Calculated properties

| Crystal | Symmetry | Case | measured | Theory | Calculated band gap [eV] |
|---|---|---|---|---|---|
| tetragonal AlNiPdMn(110) surface | P4mm | film thickness 4.2 Å | - | DFT-PBE | 0.00 |
| orthorhombic ordered ZnS₀.₄Se₀.₄Te₀.₂ | Imm2 | - | - | optB88-vdW | 1.08 |
| Au | Fm-3m | (111) surface, 7.1 Å film | bulk Au (Fm-3m): band gap = 0 eV (a metal, no gap) | LDA (VWN) | 0.00 |
| rhombohedral cadmium zirconate | R32 | - | - | hybrid DFT (HSE06) | 4.08 |
| orthorhombic PbZr₂Si(100) surface | Pmn2₁ | film thickness 8.0 Å | - | DFT (LDA) | 0.00 |
| tetragonal MgTe₃ | P4̄2₁m | - | - | DFT-PBEsol | 0.42 |
| ZrGeTe4 | Cmc21 | (110) surface, 3.9 Å film | bulk ZrGeTe4 (Cmc21): band gap = 0.5 eV (photoresponse onset) | PBE0@PBE | 2.81 |
| ZrNi | - | (001) film, about 8 Å thick, with Al for the outermost Ni | - | DFT-PBEsol | 0.00 |
| monoclinic bismuth tribromide | C2/m | isolated sheet, 2-layer slab | - | HSE06@PBE | 3.65 |
| Si₄H | - | isolated sheet | - | HSE06@PBE | 1.62 |
| 2H-tungsten disulphide | P6₃/mmc | isolated sheet, 2-layer slab | WS2 (2H monolayer, P63/mmc): optical gap = 2.02 eV (monolayer, film, 80 K, photoluminescence) | hybrid DFT (HSE06) | 2.05 |
| rutile-type zirconium oxide(001) surface | - | film thickness 4.9 Å | bulk ZrO2 (phase not stated): band gap = 5.8 eV | LAK | 3.06 |